{"compound": "Sc2CaHfO6", "space_group": "R-3", "system": "at 3 GPa", "method": "r2SCAN+rVV10", "calculated min. direct gap [eV]": 5.067}
{"compound": "Hf2ZrSiO8", "space_group": "P3m1", "system": "at 8 GPa", "method": "DFT (PBE)", "calculated min. direct gap [eV]": 4.545}
{"compound": "AlGa2BN4", "space_group": "P3m1", "system": "at 2 GPa", "method": "DFT (PBE)", "calculated min. direct gap [eV]": 3.143}
{"compound": "Sn2Ge2SeTe3", "space_group": "Cm", "system": "+1.6% uniaxial strain along [001], other dimensions held", "method": "HSE06@PBE", "calculated min. direct gap [eV]": 0.732}
{"compound": "GeHf3O8", "space_group": "Pmmm", "method": "rSCAN", "calculated min. direct gap [eV]": 2.161}
{"compound": "Cd4SSeTe2", "space_group": "Pm", "system": "-1.5% biaxial strain in the (001) plane", "method": "B3PW91", "calculated min. direct gap [eV]": 1.222}
{"compound": "zirconium disulphide", "space_group": "I4_1/amd", "method": "PBE+D3(BJ)", "calculated min. direct gap [eV]": 0.533}
{"compound": "wurtzite zinc telluride", "space_group": "P6_3mc", "method": "HSE06@PBE", "calculated min. direct gap [eV]": 2.223, "lab value": "ZnTe (P63mc): band gap = 2.3 eV (nanostructure, micro-photoluminescence of single nanowires at room temperature)"}
{"compound": "Li5PS4Cl2", "space_group": "Amm2", "system": "-0.5% biaxial strain in the (001) plane", "method": "r2SCAN meta-GGA", "calculated min. direct gap [eV]": 3.248}
{"compound": "δ-gallium monoselenide", "method": "PBE+D4", "calculated min. direct gap [eV]": 0.756, "lab value": "GaSe (P63mc): band gap = 3.0 eV (film, 2 layers, 77 K, scanning tunnelling spectroscopy)"}
{"compound": "2H-aluminum monophosphide", "method": "DFT (PBE)", "calculated min. direct gap [eV]": 2.419, "lab value": "AlP (zincblende, F-43m): smallest direct gap = 3.63 eV (at zone centre, extrapolated to 0 K)"}
{"compound": "ferroelectric lithium metaniobate", "system": "-3% biaxial strain in the (0001) plane", "method": "DFT (PBEsol)", "calculated min. direct gap [eV]": 3.312, "lab value": "unstrained LiNbO3 (R3c): smallest direct gap = 4.12 eV (optical absorption)"}
{"compound": "ordered CdS0.5Te0.5", "space_group": "P3m1", "method": "r2SCAN0", "calculated min. direct gap [eV]": 1.870}
{"compound": "lead monotelluride", "system": "2D slab", "method": "HSE06 hybrid DFT", "calculated min. direct gap [eV]": 1.564}
{"compound": "beta-gallium monosulfide", "space_group": "P6_3/mmc", "system": "-1.5% biaxial strain in the (0001) plane", "method": "PBEsol+D3(BJ)", "calculated min. direct gap [eV]": 2.018, "lab value": "unstrained GaS (P63/mmc): smallest direct gap = 2.83 eV (single crystal, 298 K, E0 reflection peak at zone centre, possibly excitonic, same for both polarizations)"}
{"compound": "TeSe", "space_group": "P3_221", "system": "+1.6% biaxial strain in the (0001) plane", "method": "DFT-LDA", "calculated min. direct gap [eV]": 0.182, "lab value": "unstrained Se0.5Te0.5 (alloy, P3121): optical gap = 0.75 eV (approximate, nominal composition, optical absorption)"}
{"compound": "AlB3N4", "space_group": "Imm2", "method": "DFT-LDA", "calculated min. direct gap [eV]": 2.548}
{"compound": "Ti2N2O", "space_group": "Cmc2_1", "system": "-3% uniaxial strain along [100]", "method": "HSEsol", "calculated min. direct gap [eV]": 3.228}
{"compound": "ordered CdS0.5Se0.5", "space_group": "P3m1", "method": "HSE06 hybrid DFT", "calculated min. direct gap [eV]": 1.782}
{"compound": "Pb4AgO4Cl", "system": "2D slab, +1% biaxial strain in its plane", "method": "DFT (PBEsol)", "calculated min. direct gap [eV]": 2.905}
{"compound": "Al3As2Sb", "space_group": "I-4m2", "method": "HSE06@PBE", "calculated min. direct gap [eV]": 1.888}
{"compound": "3R-MoSSe", "system": "+3% uniaxial strain along [11-20]", "method": "GW (G₀W₀@PBE)", "calculated min. direct gap [eV]": 1.991}
{"compound": "rorisite (CaFCl)", "method": "GW (G₀W₀@PBE)", "calculated min. direct gap [eV]": 9.036}
{"compound": "CaZn2P2", "space_group": "P-3m1", "method": "HSE06@PBE", "calculated min. direct gap [eV]": 1.923}
{"compound": "antifluorite Li2Te", "space_group": "Fm-3m", "method": "GW (G₀W₀@PBEsol)", "calculated min. direct gap [eV]": 4.545}
{"compound": "CuCd2GaS4", "space_group": "I-42m", "system": "-3.6% biaxial strain in the (100) plane", "method": "DFT (PBEsol)", "calculated min. direct gap [eV]": 0.523}
{"compound": "hexagonal indium mononitride", "system": "+2.4% uniaxial strain along [0001], other dimensions held", "method": "HSEsol", "calculated min. direct gap [eV]": 0.526, "lab value": "unstrained InN (wurtzite, P63mc): band gap = 0.7 eV (298 K, approximate)"}
{"compound": "CsTlPtCl3Br3", "space_group": "R3m", "method": "DFT (PBEsol)", "calculated min. direct gap [eV]": 1.440}
{"compound": "ZnAl2S4", "space_group": "Fd-3m", "method": "HSE06 hybrid DFT", "calculated min. direct gap [eV]": 3.458}
{"compound": "ordered Mg0.5Zn0.5Se", "space_group": "R3m", "method": "PBE0@PBE", "calculated min. direct gap [eV]": 3.374}
{"compound": "α-CsCl", "space_group": "Pm-3m", "system": "at 2 GPa", "method": "GW (G₀W₀@LDA)", "calculated min. direct gap [eV]": 7.741, "lab value": "CsCl (Pm-3m) at ambient pressure: band gap = 8.1 eV"}
{"compound": "ordered Ga0.75Al0.25N", "space_group": "P-43m", "system": "+2% biaxial strain in the (001) plane", "method": "r2SCAN+D3(BJ)", "calculated min. direct gap [eV]": 2.625, "lab value": "Ga0.75Al0.25N (alloy, P63mc): band gap = 3.95 eV (film, 106 nm, 300 K, spectroscopic ellipsometry)"}